DFT results

Formula  Symmetry  Case  Theory  Remark  Result  expt.
La₃TiAl₂O₉  No. 123  -  PET-OMat-S (machine-learned potential)  -  volume 11.5 Å³ per atom  -
YSc2InN4  I-4m2  -3% uniaxial strain along [110]  DFT (PBEsol)  -  mean transverse strain 0.686 %  -
SnGe7  Cm  -  DFT (PBEsol)  -  density of states within about 0.2 eV of the Fermi level 0.034 states/eV per atom  -
Ba₂Ag₂PSb  No. 187  -  optB88-vdW  doubtful: it includes the strain energy of another functional's geometry  formation energy -0.79 eV per atom  -
EuMn₂P₂  No. 164  -  DFT (PBEsol)  -  density 6.582 g/cm³; mean distance to the nearest neighbour 2.369 Å; lattice constant a 3.746 Å; lattice constant c 6.723 Å; mean distance from the Eu site to its 6 nearest neighbours 2.875 Å  -
hcp Tc  -  under an applied pressure of 10 GPa  SCAN  -  volume 13.7 Å³ per atom  Tc (P63/mmc) at ambient pressure: volume 14.30 Å³/atom (diffraction)
LiBaLaTeO₆  No. 216  -  SevenNet-l3i5 (machine-learned potential)  -  formation energy -2.26 eV per atom  -
MgPd6Au  P4/mmm  -  PET-OMAD-S (machine-learned potential)  -  bulk modulus 165 GPa  -
Sr₂VRuO₆  No. 2  -  PBE+U  -  formation energy -2.59 eV per atom  -
Sn2Pb7Si  R3m  -  MACE-MPA-0 (machine-learned potential)  -  shear modulus (Hill average) 7.23 GPa; Young's modulus (Hill average) 20.09 GPa; elastic constant C11 41.31 GPa; elastic constant C12 25.48 GPa; elastic constant C13 24.02 GPa; elastic constant C33 42.44 GPa  -
Zr₂GeSiO₈  No. 82  -  r2SCAN meta-GGA  -  formation energy -3.11 eV per atom  -
Ti₃VO₈  No. 115  -  DFT-LDA  -  largest spin moment on one atom 1.015 μB  -